Q: What does r2SCAN+rVV10 give for AuSb3 (Im-3m, #229)?
A: The atomic volume is 25.5 Å³ per atom.
As measured, AuSb3 (Im-3m) has a volume of 28.09 Å³/atom (diffraction).

Task: estimate the r2SCAN+rVV10 result for Hf3K4Se14 (C2/c, #15).
Answer: atomic volume 28.9 Å³ per atom